Calculated properties

Cd2HgO3 in R-3m by SevenNet-l3i5 (machine-learned potential) -> atomic volume 16.0 Å³/atom
Rh2Ni3 in No. 71 by PET-OMat-S (machine-learned potential) -> atomic volume 12.2 Å³/atom
Cs2TeCl4I2 in No. 139 by hybrid DFT (HSE06) -> atomic volume 39.4 Å³/atom
ZnHg5Te6 in No. 157 by DFT-PBEsol -> atomic volume 33.4 Å³/atom
Lu2Cu2O5 in C2/m by MACE-MPA-0 (machine-learned potential) -> atomic volume 11.8 Å³/atom; vs measured: Lu2Cu2O5 (Pna21): volume = 12.50 Å³/atom (diffraction)
Hf4NbMoC4N2 in No. 5 by DFT-PBEsol -> atomic volume 11.4 Å³/atom
Ti6TeSe5 in No. 35 by r2SCAN+D3(BJ) -> atomic volume 18.9 Å³/atom
CaMg3Hg4As4 in No. 1 by DFT-PBEsol -> atomic volume 23.5 Å³/atom
Mg3La3PdIn2 in No. 189 by MACE-MPA-0 (machine-learned potential) -> atomic volume 27.4 Å³/atom
Sc3HfZr2Ru3Ir3 in No. 44 by PET-OMat-S (machine-learned potential) -> atomic volume 17.1 Å³/atom
Ba2PtCuZn6 in R-3m by DFT (LDA) -> atomic volume 20.2 Å³/atom
Rb2MgZn2Se4 in No. 12 by r2SCAN+rVV10 -> atomic volume 25.9 Å³/atom
HoPdBi in No. 216 by DFT-PBEsol -> atomic volume 24.5 Å³/atom
zincblende copper(I) chloride in No. 216 by GFN1-xTB (tight binding) -> atomic volume 20.9 Å³/atom; vs measured: volume = 19.90 Å³/atom (diffraction)
Ga4Fe4N in No. 139 by DFT-PBEsol -> atomic volume 11.7 Å³/atom
CsLaTeS in No. 1 by hybrid DFT (HSE06) -> atomic volume 38.3 Å³/atom